WC-type MoP (pressure: 5 GPa) was studied in PBE, where its cell volume per atom equals 14 Å³/atom. In experiments on MoP (P-6m2) at ambient pressure, the volume is 14.35 Å³/atom (diffraction).
Mg2NiH4 [Cmmm, No. 65] was studied in r2SCAN, where its cell volume per atom equals 9 Å³/atom. When Mg2NiH4 (C2/m) is measured, the volume is 9.81 Å³/atom (diffraction).
ordered Ge0.5Si0.5O2 [P321, No. 150] (-1.6% (0001) biaxial strain) was studied in rigid-ion Morse (force field), where its cell volume per atom equals 18 Å³/atom.
Within PET-OMat-S (machine-learned potential), Ba2HfTe4 [I4/mmm] is found to have a cell volume per atom of 39 Å³/atom.
Within CHGNet 0.3.0+D3(BJ) (machine-learned potential), ordered Ba0.5Sr0.5TiO3 [Amm2, No. 38] (-0.5% (010) biaxial strain) is found to have a cell volume per atom of 12 Å³/atom.
ScAlO3 [R3c, No. 161] was studied in SevenNet-0 (machine-learned potential), where its cell volume per atom equals 10 Å³/atom. Measurements on ScAlO3 (Pnma) find a volume of 9.30 Å³/atom (diffraction).
Within CHGNet 0.3.0 (machine-learned potential), PtNiSi2 [Pmc21, No. 26] (uniaxial [010] strain of +2.4%) is found to have a cell volume per atom of 14 Å³/atom.
WGeO4 [Pnna] was studied in PBE, where its cell volume per atom equals 14 Å³/atom.
Within r2SCAN, Ba2TiTaO6 [P4/mmm, No. 123] is found to have a cell volume per atom of 13 Å³/atom.
ScGe2InTe5 [P3m1, No. 156] (-0.5% (0001) biaxial strain) was studied in rVV10, where its cell volume per atom equals 30 Å³/atom.
Li3As [P63/mmc] was studied in SCAN, where its cell volume per atom equals 16 Å³/atom. In the lab, it shows a volume of 16.27 Å³/atom (diffraction).
Within PBE, Co10B4CTe [I422, No. 97] is found to have a cell volume per atom of 9 Å³/atom.
Within PBE+D3(BJ), HgZnS2 [P3m1] (-1% biaxial strain in the (10-10) plane) is found to have a cell volume per atom of 23 Å³/atom.
Within LDA, ordered Cd0.5Zn0.5O [P-4m2, No. 115] (-1.2% (001) biaxial strain) is found to have a cell volume per atom of 13 Å³/atom.
rocksalt TiN [Fm-3m, No. 225] (+2% (110) biaxial strain) was studied in PBEsol, where its cell volume per atom equals 10 Å³/atom. Experiment gives unstrained TiN (Fm-3m) a volume of 9.51 Å³/atom (diffraction).
NaMnH3 [Pm-3m, No. 221] (+0.75% (111) biaxial strain) was studied in SevenNet-0 (machine-learned potential) (remark: not the ground state), where its cell volume per atom equals 9 Å³/atom.
PbGeS2 [Pmc21, No. 26] was studied in rev-vdW-DF2, where its cell volume per atom equals 23 Å³/atom.
Within PBE, Ru7Co [Pmmm, No. 47] is found to have a cell volume per atom of 13 Å³/atom.
Within PBEsol, t-LaVO4 is found to have a cell volume per atom of 15 Å³/atom. In the lab, LaVO4 (P21/c) shows a volume of 13.90 Å³/atom (293 K, diffraction).
Within SevenNet-l3i5 (machine-learned potential), anatase-type SnO2 [I41/amd, No. 141] is found to have a cell volume per atom of 14 Å³/atom. When SnO2 (P42/mnm) is measured, the volume is 11.92 Å³/atom (diffraction).
CaCuOS [Pmmm, No. 47] (pressure: 15 GPa) was studied in PBEsol, where its cell volume per atom equals 14 Å³/atom.
Within SevenNet-0 (machine-learned potential), LaNbO4 [P-4m2] is found to have a cell volume per atom of 13 Å³/atom. Experiment gives LaNbO4 (C2/c) a volume of 13.95 Å³/atom (diffraction).
Within Stillinger-Weber (force field), ordered CdS0.25Se0.5Te0.25 [P3m1, No. 156] (ordered, space group P3m1, 10% unlike pairs) is found to have a cell volume per atom of 28 Å³/atom.
Within PET-OMat-S+D3(BJ) (machine-learned potential), ordered Ta0.5Nb0.5P [Imm2, No. 44] (ordered, space group Imm2, 50% unlike pairs) is found to have a cell volume per atom of 16 Å³/atom.
Within CHGNet 0.3.0+D3(BJ) (machine-learned potential), InB3P4 [P-43m, No. 215] (uniaxial [111] strain of +1.6%) is found to have a cell volume per atom of 14 Å³/atom.
Within SevenNet-l3i5 (machine-learned potential), TiNiSi2 [P4/mmm, No. 123] (+0.75% (010) biaxial strain) is found to have a cell volume per atom of 13 Å³/atom.
tetragonal PbTiO3 [P4mm, No. 99] was studied in PBE+rVV10L (remark: doubtful: it relaxed to a cell whose proportions differ from the given one's by over 8%), where its cell volume per atom equals 13 Å³/atom. As measured, PbTiO3 (P4mm) has a volume of 12.67 Å³/atom (158 K, diffraction).
Within optB88-vdW, YTaO4 [P-4m2, No. 115] is found to have a cell volume per atom of 11 Å³/atom. When YTaO4 (P2/c) is measured, the volume is 12.25 Å³/atom (diffraction).
BiInS3 [R3c, No. 161] was studied in PET-OMAD-S (machine-learned potential), where its cell volume per atom equals 24 Å³/atom.
Within PBE, ordered Sn0.5Si0.5O2 [P2, No. 3] (+2% (001) biaxial strain) is found to have a cell volume per atom of 16 Å³/atom.
Ge7C [P3m1, No. 156] was studied in revTPSS, where its cell volume per atom equals 20 Å³/atom.
ordered PdNi3Ge3.5Si0.5 [Pm, No. 6] was studied in PBEsol, where its cell volume per atom equals 14 Å³/atom.